Simulation summary

Crystal & Space group & System & Method & Remark & Result & lab value \\
\hline
Sc$_3$Zr & - & thin (0001)-oriented layer, approximately 8 Å thick, with Hf on the outermost Sc sites & HSE12s & - & theoretical band gap 0.00 eV & - \\
AlB$_3$N$_4$ & P$\bar{4}$3m, #215 & neutral vacant N site, 64-site supercell & RS-DDH & - & theoretical widest gap in the density of states around E$_F$ 2.617 eV; theoretical E$_{LUMO}$ − E$_{HOMO}$ 0.000 eV; total spin moment per cell 1 μ_B; largest local magnetic moment (spin contribution) 0.127 μ_B & - \\
Cu2HfS3 & P21/m & - & SevenNet-l3i5 (machine-learned potential) & - & lowest zone-centre optic mode frequency (negative when imaginary) 47.88 1/cm & - \\
RbAgPtF$_6$ & P312, #149 & O dopant on a F site, doped with 16.7% oxygen & HSE06 & - & theoretical E$_{LUMO}$ − E$_{HOMO}$ 2.131 eV; total spin moment per cell 1 μ_B; largest local magnetic moment (spin contribution) 0.477 μ_B & - \\
SrTl & Pm-3m & (110) surface, 14.2 Å film & HSE06 & - & density of electronic states g(E) within roughly 0.2 eV on either side of the Fermi level 0.518 states/eV per atom & - \\
LaAgCdP$_2$ & P3m1, #156 & neutral antisite P on the Cd sublattice, pure-element reservoirs, 30-atom supercell & PBEsol & - & defect formation energy 2.27 eV & - \\
Ti2V6C4AsP3 & Cm & - & PBEsol & - & volume per atom 11.3 Å³/atom & - \\
Cu$_3$SbTe$_4$ & I$\bar{4}$2m, #121 & neutral vacant Cu site (site 1 of 2), pure-element reservoirs, 40-atom supercell & HSE06 & doubtful: it includes the strain energy of another functional's geometry & defect formation energy 0.77 eV & - \\
Al$_8$P$_2$As$_3$Sb$_3$ & Cm, #8 & Te dopant on a Sb site (site 1 of 3), 1 in every 12 substituted & PBEsol & doubtful & substitution energy E$_{sub}$ 0.05 eV & - \\
La$_2$CoCuO$_6$ & R$\bar{3}$, #148 & neutral antisite La on the Co sublattice, 40-site supercell & PBEsol & - & density of electronic states g(E) within roughly 0.4 eV on either side of the Fermi level 0.509 states/eV per atom; spin polarisation of the electronic states near the Fermi level -44.57 %; total spin moment per cell 4.377 μ_B; largest local magnetic moment (spin contribution) 0.860 μ_B & - \\
rutile GeO$_2$ & - & - & rigid-ion Morse (force field) & - & volume per atom 9.4 Å³/atom & volume = 9.26 Å³/atom (diffraction) \\
Mg$_4$Hf$_4$Cu$_3$AgZn$_4$ & P$\bar{4}$3m, #215 & - & PBEsol & - & theoretical band gap 0.00 eV & - \\
GaAl5 & P-3m1 & Ge substituting for Ga, 1 in 4 & MS2 & doubtful: it includes the strain energy of another functional's geometry & substitution energy E$_{sub}$ 0.26 eV & - \\
LiMgPtSb & F-43m & - & PET-OMAD-S (machine-learned potential) & - & volume per atom 16.8 Å³/atom & - \\
Cu2GeS3 & Cmc21 & (110) surface, 11.1 Å film & HSE06 & - & theoretical band gap 2.01 eV & bulk Cu2GeS3 (Cc): band gap = 1.59 eV (exciton photoluminescence) \\
CaSc$_2$MoO$_6$ & R3, #146 & neutral antisite Sc on the Mo sublattice, pure-element reservoirs, 40-atom supercell & r2SCAN+rVV10 & - & defect formation energy -5.86 eV & - \\
WMoC & P$\bar{3}$m1, #164 & (10$\bar{1}$0) surface plane, 7.9 Å thick film & r2SCAN & - & density of electronic states g(E) within roughly 0.2 eV on either side of the Fermi level 0.619 states/eV per atom & - \\
BiBr & P$\bar{1}$, #2 & Pb dopant on a Bi site (site 1 of 4), 1 in every 16 substituted & LDA & doubtful: it includes the strain energy of another functional's geometry & substitution energy E$_{sub}$ 0.09 eV & - \\
HfTi$_3$C$_2$N$_2$ & P4mm, #99 & - & PBEsol & - & density of electronic states g(E) within roughly 0.4 eV on either side of the Fermi level 0.282 states/eV per atom & - \\
Mg$_2$Cd$_3$Te$_5$ & Cm, #8 & neutral vacant Mg site (site 2 of 2), 30-site supercell & r2SCAN & - & average outward displacement of the defect's nearest neighbors -0.178 Å; max. displacement of host atoms 0.229 Å & - \\
SrSnGeO$_5$ & C2/c, #15 & In dopant on a Ge site, 1 in every 4 substituted & HSE06 & - & length of lattice vector a 7.044 Å; unit-cell edge length b 9.415 Å; c-axis lattice parameter 7.459 Å; ⟨d$_{NN}$⟩ (dopant site, 4-fold coordination) 2.024 Å; relative variation of the volume per atom 3.203 % & - \\
BiO2 & Pnna & As substituting for Bi (site 1 of 2), 1 in 16 & PET-MAD-S 1.6 (machine-learned potential) & - & substitution energy E$_{sub}$ 0.71 eV & - \\
BaGa & R$\bar{3}$m, #166 & neutral Ga self-interstitial, 28-atom supercell, Ba-rich conditions & MS0 & doubtful: it includes the strain energy of another functional's geometry & defect formation energy 1.23 eV & - \\
TiMo3Te8 & P-6m2 & neutral Te vacancy (site 1 of 4), 36-atom cell & mBEEF & - & density of electronic states g(E) within roughly 0.4 eV on either side of the Fermi level 0.322 states/eV per atom & - \\
V$_8$W & I4/mmm, #139 & Nb dopant on a vanadium site (14-fold site), 1 in every 24 substituted & WC & doubtful: it includes the strain energy of another functional's geometry & substitution energy E$_{sub}$ 0.23 eV & - \\
PbCdSn2Te4 & P2/m & neutral Te-on-Pb antisite, 32-atom cell & HSE06 & - & theoretical E$_{LUMO}$ − E$_{HOMO}$ 0.000 eV & - \\
NbPd2Al3 & P4/mmm & Mn substituting for Nb, 1 in 4 & r2SCAN & - & length of lattice vector a 2.955 Å; c-axis lattice parameter 10.23 Å; ⟨d$_{NN}$⟩ (dopant site, 12-fold coordination) 2.856 Å; relative variation of the volume per atom -0.838 % & - \\
Mn$_2$Fe$_4$CoNiPd$_4$ & Pmm2, #25 & - & r2SCAN & doubtful: it relaxed to a cell whose proportions differ from the given one's by over 8% & density of electronic states g(E) within roughly 0.4 eV on either side of the Fermi level 0.684 states/eV per atom; spin polarisation of the electronic states near the Fermi level -61.29 %; largest local magnetic moment (spin contribution) 3.994 μ_B & - \\
Pd$_2$AgZn$_6$ & P$\bar{6}$2m, #189 & - & HISS & - & theoretical band gap 0.00 eV & - \\
CdHg$_6$SeTe$_2$S$_4$ & Cm, #8 & - & CAM-B3LYP & - & ΔH$_{mix}$ relative to CdHg$_6$SeTe$_6$ (Imm2) and CdHg$_6$SeS$_6$ (Imm2) 17.68 meV per atom & - \\
In$_2$V$_2$O$_7$ & C2/m, #12 & - & r2SCAN & without LO-TO splitting & highest Γ-point phonon frequency 789 1/cm & - \\
Sr5Ga2 & C2/c & (100) surface, 9.0 Å film & r2SCAN & - & average nearest-neighbor distance 3.201 Å; separation of the film's two opposite outermost atomic planes 7.688 Å; minimum nearest-neighbour distance 3.140 Å & - \\